Computed values

- hexagonal WGe (P$\bar{6}$m2): DFT-PBEsol cell volume per atom 16 Å³/atom
- monoclinic YGaAlN$_{3}$ (Cm), Cm ordering, 57% unlike pairs: DFT-PBE cell volume per atom 13 Å³/atom
- Sr2TiRuO6 (I4/m), -2% biaxial strain in the (110) plane: DFT-PBE cell volume per atom 12 Å³/atom
- orthorhombic SnSi$_{2}$Ge$_{3}$ (Imm2), +0.5% [001] uniaxial strain: GFN1-xTB (tight binding) cell volume per atom 24 Å³/atom
- tetragonal silicon dioxide (I4$_{1}$/amd): SevenNet-0+D3(BJ) (machine-learned potential) cell volume per atom 9 Å³/atom; vs experiment: SiO2 (P3221): volume 12.54 Å³/atom (diffraction)
- rhombohedral manganese monoxide (R$\bar{3}$m), -1.5% equibiaxial strain in (0001): PET-OMat-S (machine-learned potential) cell volume per atom 11 Å³/atom; vs experiment: unstrained MnO (Fm-3m): volume 10.96 Å³/atom (diffraction)
- trigonal caesium hexafluorotitanate (P$\bar{3}$m1), -1.2% [1$\bar{1}$00] uniaxial strain: DFT-PBEsol cell volume per atom 18 Å³/atom; vs experiment: unstrained Cs2TiF6 (P-3m1): volume 18.59 Å³/atom (295 K, diffraction)
- orthorhombic MnFeCo$_{2}$ (Cmm2): MEAM (force field) cell volume per atom 11 Å³/atom
- RuNiSi4 (R-3m): DFT-PBEsol cell volume per atom 14 Å³/atom
- tetragonal LaInSb (I4$_{1}$md): revPBE cell volume per atom 33 Å³/atom
- rhombohedral ordered PbZr$_{0.5}$Ti$_{0.5}$O$_{3}$ (R3m), +0.5% equibiaxial strain in (0001): DFT-PBE cell volume per atom 14 Å³/atom
- cubic SrTiO3 (Pm-3m): RPBE cell volume per atom 12 Å³/atom; vs experiment: volume 11.85 Å³/atom (diffraction)